{"compound": "S₄Se₂Sn₃", "system": "atomically thin sheet, in-plane strain: +1%, biaxial", "method": "PET-OMat-S (machine-learned potential)", "energy relative to the unstrained cell [meV/atom]": 1.957, "mean in-plane stress, positive in tension [N/m]": 0.753}
{"compound": "bismuth scandate", "space_group": "R3c", "method": "MACE-MPA-0 (machine-learned potential)", "volume [Å³/atom]": 14, "measured": "BiScO3 (C2): volume = 13.73 Å³/atom (diffraction)"}
{"compound": "NaNi2BiO4", "space_group": "P4/nmm", "method": "DFT (r2SCAN)", "largest spin moment on one atom [μB]": 0.000}
{"compound": "Co₃Fe₃Pt₂", "space_group": "P-4m2", "system": "(001) plane strained biaxially by -1%", "method": "DFT (PBE)", "volume [Å³/atom]": 13}
{"compound": "HfSi₄Ti₃", "space_group": "Pm", "system": "+1.5% biaxial strain parallel to (001), zero out-of-plane strain", "method": "DFT (PBE)", "density of states within about 0.2 eV of the Fermi level [states/eV per atom]": 0.314, "energy relative to the unstrained cell [meV/atom]": 7.099, "mean in-plane stress, positive in tension [GPa]": 5.000}
{"compound": "Ga₄SSe₃", "space_group": "R3m", "system": "(0001) plane strained biaxially by +0.8%", "method": "PBE+D3(BJ)", "calculated smallest direct gap [eV]": 0.751}
{"compound": "AsIn₂P", "space_group": "P-4m2", "method": "PET-OMAD-S+D3(BJ) (machine-learned potential)", "elastic constant C44 [GPa]": 37.79, "Poisson's ratio (Hill average)": 0.311, "Vickers hardness (empirical estimate) [GPa]": 4.200, "longitudinal speed of sound in a polycrystal [km/s]": 4.346, "transverse speed of sound in a polycrystal [km/s]": 2.278, "elastic Debye temperature [K]": 256.1}
{"compound": "SrPd2As2", "space_group": "I4/mmm", "method": "PET-MAD-S 1.6 (machine-learned potential)", "volume [Å³/atom]": 20}
{"compound": "Br₂CaCsI", "space_group": "P4/mmm", "method": "DFT (r2SCAN)", "mean electron mass [m_e]": 0.65}
{"compound": "AlAuSe₂", "space_group": "Pmn2₁", "system": "uniaxial strain ∥ [100]: +1.2%", "method": "PBE+D3(BJ)", "volume [Å³/atom]": 23}
{"compound": "InFe3O6", "space_group": "R3", "method": "DFT (LDA)", "remark": "doubtful: it includes the strain energy of another functional's geometry", "energy of formation [eV/atom]": -1.6}
{"compound": "half-Heusler BiLuPt", "method": "DFT (r2SCAN)", "density of states within about 0.2 eV of the Fermi level [states/eV per atom]": 0.051, "shear modulus (Hill average) [GPa]": 45.84, "Young's modulus (Hill average) [GPa]": 119.7, "elastic constant C11 [GPa]": 160.9, "elastic constant C12 [GPa]": 73.73, "elastic constant C44 [GPa]": 47.42}
{"compound": "CaF₄Mg", "space_group": "Cmmm", "system": "uniaxial strain ∥ [100]: +1.2%", "method": "DFT (PBEsol)", "energy relative to the unstrained cell [meV/atom]": 0.742, "uniaxial stress, positive in tension [GPa]": 1.556}
{"compound": "BiFe₂O₆Ti", "space_group": "R3", "method": "PBE+U", "largest spin moment on one atom [μB]": 4.104}
{"compound": "GaAlPSb", "space_group": "P3m1", "method": "DFT (PBEsol)", "energy of formation [eV/atom]": -0.2}
{"compound": "BiBr₆Cs₂Li", "space_group": "P4/mmm", "method": "revPBE+D3(BJ)", "volume [Å³/atom]": 36}